crystal & symmetry & case & functional & remark & result & lab value \\
\hline
CuMg$_5$O$_6$ & C2/m & (10$\bar{1}$) facet & r²SCAN+U+rVV10 & - & surface energy γ 1.07 J/m² & - \\
TbTe$_2$Tl & R$\bar{3}$m & - & r²SCAN+rVV10 & - & cell volume per atom 34.1 Å³ per atom & - \\
GaB15Se16 & Cm & - & r²SCAN+D4 & - & cell volume per atom 16.8 Å³ per atom & - \\
C$_2$InV$_5$ & Immm & - & r²SCAN & - & bulk modulus B 213 GPa & - \\
BaCa$_7$Nb$_{16}$O$_{32}$ & Cm & - & r²SCANh & - & heat of formation -2.92 eV per atom & - \\
CuAu-ordered GaInSb$_2$ & P$\bar{4}$m2 & H in an interstitial position (H$_\text{i}$) & r²SCAN+rVV10, against HSE06's band edges & - & distance of the deepest charge transition level from the closer band edge 0.10 eV; donor transition level below the conduction band minimum 0.10 eV; acceptor ionization energy ΔE$_A$ from the valence band edge 0.31 eV; ΔE$_{form}$(H_i, q = +1) at the VBM 1.63 eV & - \\
CeSb$_2$ & Cmce & (011) facet & r²SCAN+rVV10 & - & surface energy γ 0.85 J/m² & - \\
GeMgPr & I4/mmm & - & r²SCAN & 4f moments left out & net magnetic moment μ 0.00 μ_B/atom & - \\
kesterite Cu$_2$GeS$_4$Zn & - & - & r²SCAN+rVV10 & - & bulk modulus B 87 GPa & - \\
HP-LaPtSn & - & - & r²SCAN & - & average energy of a set of vacancies 1.18 eV & - \\
Li$_6$N$_4$W & P4$_2$/nmc & - & r²SCAN & - & heat of formation -0.91 eV per atom & - \\
AlO$_9$V$_3$ & C2/c & - & r²SCAN+U & - & heat of formation -2.52 eV per atom & - \\
AlF$_6$LiSr & P$\bar{3}$1c & - & r²SCAN & - & bulk modulus B 66 GPa & - \\
sulvanite Cu$_3$NbTe$_4$ & - & - & an optimally tuned hybrid (PBE-based) & - & tuned short-range Fock exchange fraction α 23.4 %; quadratic spread of the Wannier function used to tune the functional 3.40 Å² & - \\
O$_6$Sb$_2$U & C2/m & - & r²SCAN+rVV10 & - & cell volume per atom 14.7 Å³ per atom & volume 14.96 Å³/atom (diffraction) \\
BaGe$_2$O$_5$ & Cmce & Cu in an interstitial position (Cu$_\text{i}$) & r²SCAN, against HSE06's band edges & - & donor transition level below the conduction band minimum 0.17 eV; acceptor ionization energy ΔE$_A$ from the valence band edge 3.74 eV; distance of the deepest charge transition level from the closer band edge 1.78 eV & - \\
Pt$_7$Rh$_{16}$Ru & Cm & (11$\bar{1}$) facet & r²SCAN & - & surface energy γ 2.50 J/m² & - \\
Zr5N4 & C2/m & - & r²SCAN & - & heat of formation -1.75 eV per atom & - \\
AlLiS$_2$ & I$\bar{4}$2d & - & the study of doping limits (r²SCAN, against HSE06's band edges) & - & VBM-referenced Fermi energy at the hole-doping limit 0.83 eV; n-type pinning energy below the CBM 0.41 eV & - \\
As$_2$AuK$_3$Rb$_2$ & P6$_3$/mmc & - & r²SCAN & - & net magnetic moment μ 0.00 μ_B/atom & - \\
thortveitite-type As$_2$Mg$_2$O$_7$ & - & - & r²SCAN & - & computed band gap 4.31 eV & - \\
WC-type NbN & P-6m2 & interstitial Li & r²SCAN & - & E$_b$ of one added Li atom -2.60 eV; insertion voltage for a single Li atom -2.60 V; relaxation volume of one Li interstitial 6.0 Å3; M$_{tot}$(host cell + one Li atom) − M$_{tot}$(host cell) 0.00 μB & - \\
B$_2$Lu$_2$Na$_2$O$_{10}$Te & P2$_1$/c & - & r²SCAN+rVV10 & - & cell volume per atom 11.5 Å³ per atom & volume 11.66 Å³/atom (293 K, diffraction) \\
CsNi2Se2 & C2/m & no spin & r²SCAN+rVV10 & - & volumetric mass density 6.13 g/cm3; crystal binding energy relative to isolated atoms 3.82 eV per atom; DOS at E$_F$ 1.099 per eV per atom & - \\